| Formula | Space group | System | Method | Remark | Result | expt. |
|---|---|---|---|---|---|---|
| SnPtS2Se2 | Pm | sheet, 1 layer | HSE06 | doubtful | EA 4.8 eV | - |
| rock-salt zirconium nitride | - | neutral B at an interstitial site (B<sub>i</sub>), 32-atom supercell, N-rich conditions | vdW-DF-cx | doubtful: it includes the strain energy of another functional's geometry | formation energy E<sub>f</sub> 3.6 eV | - |
| zinc metatitanate | Pna2<sub>1</sub> | - | MACE-MPA-0 (machine-learned potential) | - | bulk modulus 139 GPa | - |
| YScAl4N6 | Cm | S substituting for N (next to 3 Al and 1 Sc), 1 in 18 | r2SCAN | doubtful | cell spin magnetic moment 0.335 μ_B; largest local magnetic moment (spin contribution) 0.082 μ_B | - |
| PdNi | P-6m2 | - | PBE | without LO-TO splitting | ω<sub>max</sub>(Γ) 241 cm-1 | - |
| Sc<sub>2</sub>GeSiO<sub>7</sub> | Cm | - | MACE-MPA-0+D3(BJ) (machine-learned potential) | - | enthalpy of formation -3.1 eV atom⁻¹ | - |
| InGaSSe | R3m | sheet, 1 layer | PBE0@PBE | - | EA 3.9 eV | - |
| GaAl<sub>5</sub>As<sub>4</sub>Sb<sub>2</sub> | P1 | Si substituting for Al (SiAl) (site 3 of 5), 1 in every 10 substituted | HSE06 | - | calculated widest DOS gap near the Fermi level E<sub>F</sub> 0.635 eV; calculated occupied-unoccupied gap 0.000 eV | - |
| aluminum arsenide | - | (110) thin film, thickness ≈ 8 Å, N substituted for the outermost As | PBEsol | - | electron work function 4.9 eV | - |
| AlB2-type TaB2 | P6/mmm | Nb substituting for Ta, 12.5% Nb | r2SCAN | - | unit-cell edge length a 3.091 angstrom; length of lattice vector c 3.318 angstrom; ⟨d<sub>NN</sub>⟩ (dopant site, 12-fold coordination) 2.440 angstrom; ΔV<sub>atom</sub>/V<sub>atom</sub> 0.117 % | - |
| Co<sub>2</sub>CrSi | Fm-3m | - | PET-OMat-S (machine-learned potential) | - | volume 11 Å³ per atom | - |
| nickel | - | - | rSCAN | - | density of states within about 0.4 eV of the Fermi energy 1.188 states/eV per atom; electron spin polarization in an energy window around E<sub>F</sub> -77.74 %; largest local magnetic moment (spin contribution) 0.816 μ_B | ordered moment = 0.62 μB (for Ni, neutron scattering) |
| L21 VMn<sub>2</sub>Al | - | - | PBEsol | doubtful | density of states within about 0.2 eV of the Fermi energy 0.720 states/eV per atom; average Fermi velocity 2.239 10⁵ m/s; electron spin polarization in an energy window around E<sub>F</sub> -90.74 %; largest local magnetic moment (spin contribution) 1.324 μ_B | ordered moment = 1.5 μB (for Mn, give or take 0.3, by neutron diffraction) |
| ordered W<sub>0.5</sub>Mo<sub>1.5</sub>N | Pmm2 | neutral C at an interstitial site (C<sub>i</sub>), calculated in a cell of 24 atoms | LDA | - | largest displacement of a host atom 0.171 angstrom | - |
| Ge<sub>3</sub>C<sub>2</sub>S<sub>2</sub> | P3 | neutral Ge monovacancy (VGe) (3-fold site), calculated in a cell of 28 atoms | PBEsol | - | mean outward relaxation of the nearest neighbours around the defect -0.458 angstrom | - |
| A15 Nb<sub>3</sub>Ga | Pm-3n | - | r2SCAN | - | mass per unit volume 8.414 g/cc; mean nearest-neighbor separation 2.657 angstrom; unit-cell edge length a 5.162 angstrom; average distance between Ga and its 12 nearest neighbours 2.886 angstrom | a = 5.171 Å (Cr3Si type, annealed) |
| TiGeSi(010) slab | Imm2 | 3.5 Å thick | LDA | - | EA 5.0 eV | - |
| Hf2ZrTiO8 | P2 | - | PBE | - | ε(0) 23 | - |
| NbMoC2 | Pmm2 | neutral Mo vacancy, 32-atom cell, from the pure elements | r2SCAN | - | formation energy E<sub>f</sub> 4.8 eV | - |
| InTi<sub>2</sub>N MAX phase | - | C substituting for N (CN), with 12.5% carbon | PBE | - | density of states within about 0.4 eV of the Fermi energy 0.523 states/eV per atom | - |
| ordered Sn<sub>0.75</sub>Ge<sub>0.25</sub>(11-20) slab | P3m1 | slab thickness 4.5 Å, H-passivated | PBE | - | calculated minimum direct band gap 2.164 eV | - |
| MgGeFe<sub>4</sub>O<sub>8</sub> | F-43m | neutral O monovacancy (VO) (next to 3 Fe and 1 Mg), calculated in a cell of 28 atoms | PBEsol | - | mean outward relaxation of the nearest neighbours around the defect -0.118 angstrom; largest displacement of a host atom 0.212 angstrom | - |
| ordered Sn<sub>0.5</sub>Ge<sub>0.5</sub>(0001) slab | R-3m | slab thickness 7.2 Å, H-passivated | r2SCAN | doubtful: it includes the strain energy of another functional's geometry | surface energy γ relative to the bulk crystal and gas-phase H<sub>2</sub> 0.422 J/m^2 | - |
| HfZrO4 | I41/a | (110) surface, 5.4 Å film | PBEsol | - | surface energy 1.8 J/m^2 | - |